Calculated properties

At the r²SCAN level, the palladium rhodium sulfide PdRh<sub>2</sub>S<sub>4</sub> (space group #227) shows a cell volume per atom of 17.4 Å³/atom.
At the r²SCAN level, the sodium lead osmium oxide NaPb<sub>2</sub>OsO<sub>6</sub> (space group #14) shows a cell volume per atom of 13.6 Å³/atom.
At the r2SCAN+U level, ZnMo2O4 (space group P-1) shows a cell volume per atom of 12.8 Å³/atom.
At the r²SCAN level, the barium silver gold germanide BaAgAuGe<sub>2</sub> (space group #119) shows a cell volume per atom of 22.8 Å³/atom.
At the r2SCAN+rVV10 level, magnesium selenide (space group #87) shows a cell volume per atom of 30.6 Å³/atom.
According to r²SCAN, YAgSi (space group P21/m) has a cell volume per atom of 20.0 Å³/atom.
At the r²SCAN level, intermetallic Ni<sub>2</sub>Pd<sub>9</sub>Zn (space group #123) shows a cell volume per atom of 14.2 Å³/atom.
At the r²SCAN level, the nickel indium telluride Ni<sub>3</sub>InTe<sub>2</sub> (space group #139) shows a cell volume per atom of 19.5 Å³/atom.
At the r²SCAN level, intermetallic Nb<sub>5</sub>Ir<sub>4</sub>Zn (space group #123) shows a cell volume per atom of 15.9 Å³/atom.
According to r²SCAN, the zirconium vanadium nickel arsenide ZrV<sub>2</sub>Ni<sub>4</sub>As<sub>4</sub> (space group #6) has a cell volume per atom of 14.7 Å³/atom.
At the r²SCAN level, Ti4FePt5 (space group P4/mmm) shows a cell volume per atom of 15.4 Å³/atom.
At the r²SCAN level, Y6Co2Pt (space group Immm) shows a cell volume per atom of 24.0 Å³/atom.
At the r²SCAN level, intermetallic Ti<sub>6</sub>VMn<sub>2</sub> (space group #12) shows a cell volume per atom of 15.8 Å³/atom.
At the r²SCAN level, Y2NiZn (space group P21/m) shows a cell volume per atom of 21.6 Å³/atom.
At the r²SCAN level, intermetallic NiRh<sub>4</sub>Ir<sub>5</sub> (space group #123) shows a cell volume per atom of 13.6 Å³/atom.
According to r²SCAN, intermetallic Mg<sub>2</sub>Ga<sub>6</sub>Al (space group #38) has a cell volume per atom of 18.2 Å³/atom.
At the r²SCAN level, the calcium silver germanide CaAg<sub>2</sub>Ge (space group #8) shows a cell volume per atom of 20.8 Å³/atom.
At the r²SCAN level, BaPd3Ga2 (space group P6/mmm) shows a cell volume per atom of 19.3 Å³/atom.
At the r2SCAN+rVV10 level, Ba<sub>6</sub>AsTe<sub>2</sub>Br<sub>3</sub> (space group #12) shows a cell volume per atom of 38.5 Å³/atom.
At the r2SCAN+rVV10 level, the barium indium arsenide Ba<sub>3</sub>In<sub>2</sub>As<sub>4</sub> (space group #15) shows a cell volume per atom of 32.0 Å³/atom.
At the r²SCAN level, La3Ge2Cl (space group Immm) shows a cell volume per atom of 29.7 Å³/atom.
According to r²SCAN, intermetallic Ti<sub>2</sub>W (space group #139) has a cell volume per atom of 16.6 Å³/atom.
At the r²SCAN level, intermetallic ZrNiIrIn (space group #216) shows a cell volume per atom of 16.5 Å³/atom.
According to r²SCAN, intermetallic Nb<sub>6</sub>V<sub>2</sub>W (space group #2) has a cell volume per atom of 16.9 Å³/atom.
According to r²SCAN, the sodium gold fluoride Na<sub>2</sub>AuF<sub>8</sub> (space group #12) has a cell volume per atom of 13.9 Å³/atom.
At the r²SCAN level, the lanthanum yttrium iron germanide LaYFe<sub>2</sub>Ge<sub>4</sub> (space group #6) shows a cell volume per atom of 19.2 Å³/atom.
According to r²SCAN, Ca<sub>2</sub>Cu<sub>4</sub>GeSi<sub>3</sub> (space group #115) has a cell volume per atom of 16.3 Å³/atom.
At the r²SCAN level, intermetallic Mg<sub>6</sub>Ag<sub>3</sub>Ga (space group #11) shows a cell volume per atom of 18.8 Å³/atom.
At the r²SCAN level, intermetallic Sc<sub>2</sub>AuGa (space group #225) shows a cell volume per atom of 19.2 Å³/atom.
At the r2SCAN+rVV10 level, Rb3Nb2Br9 (space group P63/mmc) shows a cell volume per atom of 31.4 Å³/atom. Experiment gives it a volume of 31.99 Å³/atom (diffraction).
According to r²SCAN, the zirconium nickel rhodium silicide ZrNiRhSi<sub>2</sub> (space group #119) has a cell volume per atom of 14.4 Å³/atom.
According to r²SCAN, intermetallic CaPd<sub>2</sub>Bi<sub>2</sub> (space group #11) has a cell volume per atom of 24.8 Å³/atom.